Simulation summary

Ti8Cr (I4/mmm)
functional: vdW-DF-C09
density of states within about 0.2 eV of the Fermi level: 1.864 states/eV per atom

SnCoIrMn (F-43m)
functional: SevenNet-0 (machine-learned potential)
formation energy: -0.2 eV per atom

strontium cadmium oxide SrCdO₂ (#123)
functional: r²SCAN
volume: 15 Å³ per atom

Ni$_{2}$Pd$_{3}$La (P6/mmm)
functional: r²SCAN
bulk modulus: 145 GPa

Ni$_{5}$Co$_{7}$ (Pmm2)
functional: GGA-PBEsol
lattice constant a: 2.445 Å
lattice constant b: 7.357 Å
lattice constant c: 6.938 Å
density: 9.394 g/cm³
mean distance to the nearest neighbour: 2.439 Å

TaPd (P4/nmm), +1% uniaxial strain along [100]
functional: EAM (force field)
volume: 17 Å³ per atom

Sc$_{3}$AsSeS (Imm2), biaxial ε$_{∥}$ = -1%, (001) plane
functional: HSE
density of states within about 0.2 eV of the Fermi level: 0.350 states/eV per atom

GaCdCo$_{2}$Ir$_{2}$Ti$_{2}$ (P-4m2)
functional: GGA-PBEsol
volume: 14 Å³ per atom

Hg$_{2}$CdMgSe$_{4}$ (R3m)
functional: PET-MAD-S 1.6+D3(BJ) (machine-learned potential)
bulk modulus: 49 GPa

Ta$_{7}$BaO$_{9}$ (P4/mmm)
functional: OFR2
density of states within about 0.4 eV of the Fermi level: 0.208 states/eV per atom

Au$_{3}$PSe$_{4}$ (Pmn2$_{1}$)
functional: r²SCAN
formation energy: 0.0 eV per atom

L10 RhV, -1% [100] uniaxial strain
functional: optB88-vdW
volume: 14 Å³ per atom
measured: unstrained RhV (P4/mmm): volume 13.58 Å³/atom (diffraction)